{"formula": "LaCoIn5", "sg": "#123", "xc": "MACE-MPA-0 (machine-learned potential)", "cell volume per atom [Å^3/atom]": 23.9}
{"formula": "ScPb", "sg": "#63", "xc": "N12", "wavenumber of the lowest-lying optical phonon at the Brillouin zone centre (negative if imaginary) [cm-1]": 33.75}
{"formula": "PbSb2O6 (lead metaantimonate)", "sg": "#12", "case": "on the lattice of PbV2O6", "xc": "HSE06", "calculated band gap [eV]": 2.16, "observed": "PbSb2O6 (P-31m): optical gap 3.54 eV (taking the edge as indirect, at an unstated temperature, by diffuse reflectance, on a powder)"}
{"formula": "Rb2CaCl2Br2", "sg": "#139", "xc": "r²SCAN", "calculated density [g/cm^3]": 2.969, "nearest-neighbor distance averaged over all atoms [angstrom]": 2.938, "a-axis lattice constant [angstrom]": 5.331, "c [angstrom]": 17.39, "⟨d⟩ from the Ca site to its 6 NNs [angstrom]": 2.736}
{"formula": "AlScIn2N4", "sg": "#65", "xc": "HSE06", "E_f [eV/atom]": -0.57}
{"formula": "Fe2NiGa", "sg": "#216", "xc": "PBEsol", "mean density of states in a window of roughly ±0.2 eV centred on E_F [states/eV per atom]": 0.553, "Fermi-surface average of v_F [10⁵ m/s]": 3.643, "spin polarisation near the Fermi level [%]": -11.98, "Hill-averaged shear modulus G_H [GPa]": 72.40, "Young's modulus E in the Hill approximation [GPa]": 193.8, "second-order elastic constant C11 [GPa]": 235.2}
{"formula": "Nb2WMo", "sg": "#123", "xc": "r2SCAN+SOC", "mean density of states in a window of roughly ±0.4 eV centred on E_F [states/eV per atom]": 0.686}
{"formula": "TlCu2InCl6", "sg": "#148", "case": "at 4 GPa", "xc": "HSE06", "wavenumber of the lowest-lying optical phonon at the Brillouin zone centre (negative if imaginary) [cm-1]": 23.86}
{"formula": "HfPt2Si2", "sg": "#139", "xc": "SCAN", "mean density of states in a window of roughly ±0.2 eV centred on E_F [states/eV per atom]": 0.589}
{"formula": "BaAg2GeSSe3", "sg": "#1", "case": "+2% uniaxial strain along [100]", "xc": "PET-OMat-S (machine-learned potential)", "cell volume per atom [Å^3/atom]": 27.5}
{"formula": "ScInCdSe3", "sg": "#63", "case": "on the lattice of ScInZnSe3", "xc": "PBEsol", "remark": "without LO-TO splitting", "highest optical phonon frequency at Γ [cm-1]": 253}
{"formula": "Sr2Al2Si2PN5", "sg": "#1", "xc": "PBEsol", "hole eff. mass (directional harmonic avg.) [m0]": 0.892, "Hill-averaged shear modulus G_H [GPa]": 73.33, "Young's modulus E in the Hill approximation [GPa]": 186.4, "highest zone-center phonon frequency of the computed cell [cm-1]": 950.1, "energy of mixing ΔE_mix (reference states: SrAlSiN3 and SrAlSiP3, both in space group P21) [meV per atom]": 91.96, "Poisson's ratio ν_H in the Hill approximation": 0.271}
{"formula": "AlAu", "sg": "#187", "case": "1 + 1 superlattice", "xc": "r²SCAN", "calculated band gap [eV]": 0.00, "observed": "AlAu (monoclinic B31, P21/m): band gap 0 eV (metallic, no gap)"}
{"formula": "CdZn2SeS2", "sg": "#9", "xc": "HSE12", "highest zone-center phonon frequency of the computed cell [cm-1]": 315.6, "energy of mixing ΔE_mix (reference states: CdZn2Se3 and CdZn2S3, both in space group Cc) [meV per atom]": 4.581}
{"formula": "BeCdSi2P4", "sg": "#82", "xc": "mBJ", "hole eff. mass (directional harmonic avg.) [m0]": 0.392}
{"formula": "SrNbOsGa", "sg": "F-43m", "xc": "HSE06", "calculated density [g/cm^3]": 10.12, "nearest-neighbor distance averaged over all atoms [angstrom]": 2.863, "a-axis lattice constant [angstrom]": 6.612, "⟨d⟩ from the Sr site to its 8 NNs [angstrom]": 2.863}
{"formula": "A15 iron", "sg": "#223", "xc": "MEAM (force field)", "cell volume per atom [Å^3/atom]": 12.0, "observed": "Fe (Im-3m): volume 11.77 Å³/atom (300 K, diffraction)"}
{"formula": "Au2In2SeS3", "sg": "#8", "xc": "HSE06", "⟨d⟩ from the In site to its 4 NNs [angstrom]": 2.561}
{"formula": "Pt2PdZn4", "sg": "I4/mmm", "xc": "r²SCAN", "mean density of states in a window of roughly ±0.2 eV centred on E_F [states/eV per atom]": 0.230}
{"formula": "Mg2GeSi", "sg": "#38", "xc": "r²SCAN", "remark": "doubtful", "Fermi-surface average of v_F [10⁵ m/s]": 7.430}
{"formula": "NbB4", "sg": "#71", "case": "on the lattice of CrB4", "xc": "HSE06", "remark": "without LO-TO splitting", "highest optical phonon frequency at Γ [cm-1]": 1144}
{"formula": "SnSi9", "sg": "#44", "xc": "HSE06", "E_f [eV/atom]": 0.05}
{"formula": "Pd4Ni", "sg": "I4/mmm", "xc": "PBEsol", "a-axis lattice constant [angstrom]": 2.717, "c [angstrom]": 18.70, "calculated density [g/cm^3]": 11.66, "nearest-neighbor distance averaged over all atoms [angstrom]": 2.625, "minimum distance from Ni to its nearest neighbors [angstrom]": 2.564, "first-shell Ni bond distance (max.) [angstrom]": 2.717}
{"formula": "YScCu2O2S2", "sg": "#99", "xc": "r2SCAN+D3(BJ)-ATM", "cell volume per atom [Å^3/atom]": 14.2}